DFT-HSE06 run on ordered LiSn0.5Ge0.5S2 in I-42m, #121 finished: calculated minimum vertical gap between the valence and conduction bands = 2.47 eV, calculated E_g^SOC = 2.20 eV
DFT-HSE06 run on Ba2TeCl2 in P-3m1, #164 finished: calculated minimum vertical gap between the valence and conduction bands = 4.02 eV
DFT-HSE06 run on Ba2P7Br in P2_1/m, #11 finished: calculated minimum vertical gap between the valence and conduction bands = 2.65 eV
DFT-HSE06 run on CuInSeS in I2_12_12_1, #24 finished: calculated minimum vertical gap between the valence and conduction bands = 1.06 eV, theoretical density = 5.19 g/cc, decomposition energy ΔE_d (compound minus competing phases) = 6 meV/atom; vs experiment: CuInSeS (alloy, I-42d): band gap 1.2 eV
DFT-HSE06 run on Ag2NiCl4 in Imma, #74 finished: calculated minimum vertical gap between the valence and conduction bands = 3.04 eV, theoretical density = 4.26 g/cc, decomposition energy ΔE_d (compound minus competing phases) = 37 meV/atom
DFT-HSE06 run on ordered Mg0.5Hg0.25Zn0.25S in I-42m, #121 finished: calculated minimum vertical gap between the valence and conduction bands = 2.79 eV
DFT-HSE06 run on Zn3Al2S6 in R3 finished: calculated minimum vertical gap between the valence and conduction bands = 3.77 eV
DFT-HSE06 run on ZrSn2O6 in P-31m, #162 finished: calculated minimum vertical gap between the valence and conduction bands = 5.02 eV
DFT-HSE06 run on NdNb2O6F in Imma, #74 (remark: 4f levels left out) finished: calculated minimum vertical gap between the valence and conduction bands = 4.19 eV, calculated E_g^SOC = 3.95 eV
DFT-HSE06 run on Ga4SiO8 in C2/m, #12 finished: calculated minimum vertical gap between the valence and conduction bands = 4.62 eV, calculated E_g^SOC = 4.60 eV
DFT-HSE06 run on chalcopyrite ZnSiP2 in I-42d, #122 finished: calculated minimum vertical gap between the valence and conduction bands = 1.99 eV; vs experiment: smallest direct gap 2.96 eV (298 K)
DFT-r2SCAN run on orthorhombic MgSiN2 in Pna2_1, #33, spin-unpolarized finished: calculated minimum vertical gap between the valence and conduction bands = 5.18 eV; vs experiment: MgSiN2 (Pna21): smallest direct gap 6.35 eV (film, optical transmittance)
HSEsol run on ordered MgTe0.2Se0.8 in I-4m2, #119 finished: calculated minimum vertical gap between the valence and conduction bands = 2.90 eV, calculated E_g^SOC = 2.64 eV, theoretical density = 3.45 g/cc, decomposition energy ΔE_d (compound minus competing phases) = 36 meV/atom
DFT-HSE06 run on anti-Ruddlesden-Popper Ca4Sb2O in I4/mmm, #139 finished: calculated minimum vertical gap between the valence and conduction bands = 1.84 eV
DFT-HSE06 run on HgAs2O6 in P-31m finished: calculated minimum vertical gap between the valence and conduction bands = 3.44 eV
DFT-HSE06 run on wurtzite-derived Mg2PN3 finished: calculated minimum vertical gap between the valence and conduction bands = 5.79 eV
DFT-HSE06 run on NaSr3RuO6 in R-3c, #167 finished: calculated minimum vertical gap between the valence and conduction bands = 2.93 eV
DFT-HSE06 run on Cs2Sr3Br8 in C2/m, #12 finished: calculated minimum vertical gap between the valence and conduction bands = 5.79 eV
DFT-HSE06 run on SrNiTeO6 in P312, #149 finished: calculated minimum vertical gap between the valence and conduction bands = 3.33 eV, theoretical density = 5.20 g/cc, decomposition energy ΔE_d (compound minus competing phases) = 54 meV/atom
PBE0 run on SrCrN2 in P2_1/c, #14 finished: calculated minimum vertical gap between the valence and conduction bands = 2.21 eV, calculated E_g^SOC = 2.11 eV, theoretical density = 4.67 g/cc, decomposition energy ΔE_d (compound minus competing phases) = 115 meV/atom
DFT-HSE06 run on Cd2TiO4 in P4_322, #95 finished: calculated minimum vertical gap between the valence and conduction bands = 3.40 eV
DFT-HSE06 run on BiSbTe3 in R3m, #160 finished: calculated minimum vertical gap between the valence and conduction bands = 0.64 eV
DFT-HSE06 run on ZnInAlO4 in Cmcm, #63 finished: calculated minimum vertical gap between the valence and conduction bands = 3.51 eV
DFT-HSE06 run on ordered Cd0.75Zn0.25Se in P-43m, #215 finished: calculated minimum vertical gap between the valence and conduction bands = 1.70 eV